NbMoSi (space group Fmmm)
functional: r²SCAN+SOC
volume per atom: 15 Å3/atom

CsYHgBr6 (space group P312), external pressure of 3 GPa
functional: r²SCAN+D3(BJ)
volume per atom: 34 Å3/atom

NiAu2Zn3 (space group P4/mmm)
functional: r²SCAN+SOC
density of electronic states g(E) within roughly 0.2 eV on either side of the Fermi level: 0.335 states/eV per atom

L21 TaCo2Al, -2.25% axial strain along [110] at fixed cross-section
functional: TPSS
net magnetic moment μ: 0.5 μB per atom
experiment: unstrained TaCo2Al (Fm-3m): saturation moment per atom = 0.375 μB

InGa2Al3As6 (space group P3m1), biaxially strained by +4.5% in the (0001) plane
functional: r²SCAN+D3(BJ)-ATM
volume per atom: 25 Å3/atom

BaCuP (space group I41md)
functional: PBEsol
wavenumber of the lowest-lying optical phonon at the Brillouin zone centre (negative if imaginary): 77.12 cm^-1
mean κ_lat (T = 300 K): 2.071 W/m·K
in-plane (⊥ c) lattice thermal conductivity at 300 K: 2.047 W/m·K
lattice thermal conductivity in the c direction at 300 K: 2.120 W/m·K
directionally averaged lattice thermal conductivity at 300 K without isotope scattering: 2.080 W/m·K

PbB2SeS3 (space group C2)
functional: PBEsol
orientationally averaged effective hole mass (harmonic average): 0.509 mₑ
G_H: 26.52 GPa
Young's modulus (Voigt–Reuss–Hill average): 67.67 GPa
frequency of the highest optical mode at Γ in the computed cell: 764.3 cm^-1
mixing energy relative to PbB2Se4 and PbB2S4 in the I422 structure: 3.342 meV/atom
Poisson's ratio (Voigt–Reuss–Hill average): 0.276

ordered Cd0.8Mg0.2Se0.2Te0.8 (space group I-4m2)
functional: PET-OMAD-S (machine-learned potential)
remark: without LO-TO splitting
highest optical phonon frequency at Γ: 270 cm^-1